{"formula": "Sc₂GaN₃", "sg": "Cmc2₁, No. 36", "case": "(100)-oriented surface, 16.1 Å film", "xc": "r²SCAN", "electron affinity [eV]": 1.7}
{"formula": "In2AlSb3", "sg": "I-4m2", "case": "(100) surface, 9.2 Å film", "xc": "r²SCAN", "electron affinity [eV]": 3.8}
{"formula": "SiCO₄", "sg": "C222₁, No. 20", "case": "(110)-oriented surface, 9.0 Å film", "xc": "PBE", "electron affinity [eV]": 4.3}
{"formula": "PbCd₄S₅", "sg": "C2/m, No. 12", "case": "(010)-oriented surface, 7.8 Å film", "xc": "PBEsol", "electron affinity [eV]": 4.2}
{"formula": "w-BN", "sg": "P63mc", "case": "(10-10) surface, 8.9 Å film", "xc": "PBE", "electron affinity [eV]": 2.6, "expt.": "BN (cubic, F-43m): electron affinity = -0.3 eV"}
{"formula": "BiSbTe3", "sg": "P21/m", "case": "sheet, 2 layers", "xc": "HSE06@PBE", "electron affinity [eV]": 4.2}
{"formula": "antifluorite Li₂S", "sg": "Fm3̄m, No. 225", "case": "(110)-oriented surface, 8.1 Å film", "xc": "r²SCAN", "electron affinity [eV]": 1.4}
{"formula": "wurtzite InN", "sg": "P63mc", "case": "(11-20) surface, 3.5 Å film", "xc": "LDA", "electron affinity [eV]": 4.7, "expt.": "InN (P63mc): electron affinity = 5.8 eV (approximate)"}
{"formula": "In₂PBr", "sg": "Pmn2₁, No. 31", "case": "(100)-oriented surface, 8.3 Å film", "xc": "r²SCAN", "electron affinity [eV]": 4.4}
{"formula": "Sb₂SeTe₂", "sg": "R3m, No. 160", "case": "ultrathin sheet, 3 layers", "xc": "LDA", "remark": "doubtful", "electron affinity [eV]": 5.4}
{"formula": "TlGaSSe", "case": "neutral Se vacancy in a sheet, 36-atom cell", "xc": "PBE", "remark": "doubtful", "electron affinity [eV]": 4.7}
{"formula": "Sn3PtSe8", "sg": "C2/m", "case": "sheet, 1 layer", "xc": "rev-vdW-DF2", "electron affinity [eV]": 5.1}
{"formula": "InAl2Sb3", "sg": "P3m1", "case": "(11-20) surface, 6.7 Å film", "xc": "PBEsol+D3", "electron affinity [eV]": 4.6}
{"formula": "Si₅C", "sg": "I4̄m2, No. 119", "case": "(100)-oriented surface, 7.1 Å film, hydrogen-capped", "xc": "LDA", "electron affinity [eV]": 4.1}
{"formula": "orthorhombic GeS", "sg": "Pnma", "case": "sheet, 1 layer", "xc": "PBEsol", "electron affinity [eV]": 3.4, "expt.": "GeS (Pnma): electron affinity = 4.11 eV (photoemission ionisation energy minus band gap)"}
{"formula": "WMoTe₄", "sg": "Pmmn, No. 59", "case": "ultrathin sheet, 1 layer", "xc": "r²SCAN", "electron affinity [eV]": 3.7}
{"formula": "In₂TeSe", "sg": "Cm, No. 8", "case": "ultrathin sheet, 2 layers", "xc": "r2SCAN+D3(BJ)", "remark": "doubtful", "electron affinity [eV]": 4.1}
{"formula": "Al₂TeSe", "sg": "R3m, No. 160", "case": "ultrathin sheet, 2 layers", "xc": "r2SCAN+rVV10", "remark": "doubtful", "electron affinity [eV]": 3.7}
{"formula": "KSbS₂", "sg": "C2/c, No. 15", "case": "(001)-oriented surface, 5.9 Å film", "xc": "PBE", "electron affinity [eV]": 3.4}
{"formula": "BaSnS2", "case": "(010) film, about 12 Å thick, with Pb for the outermost Ba", "xc": "PBEsol", "electron affinity [eV]": 3.3}
{"formula": "beta-Sn₃N₄", "case": "(0001)-oriented surface, 3.5 Å film", "xc": "PBE", "electron affinity [eV]": 4.9}
{"formula": "α-GeTe", "sg": "R3m, No. 160", "case": "(112̄0)-oriented surface, 12.5 Å film", "xc": "PBE", "electron affinity [eV]": 4.0, "expt.": "GeTe (R3m): electron affinity = 4.2 eV (2e+20 carriers per cm³, from Al-Al2O3-GeTe junction, tunnelling)"}
{"formula": "HfSnO₄", "sg": "P2₁/m, No. 11", "case": "(001)-oriented surface, 13.6 Å film", "xc": "LDA", "electron affinity [eV]": 4.9}
{"formula": "Al₂PSb", "sg": "R3m, No. 160", "case": "(112̄0)-oriented surface, 4.1 Å film", "xc": "PBE", "electron affinity [eV]": 3.7}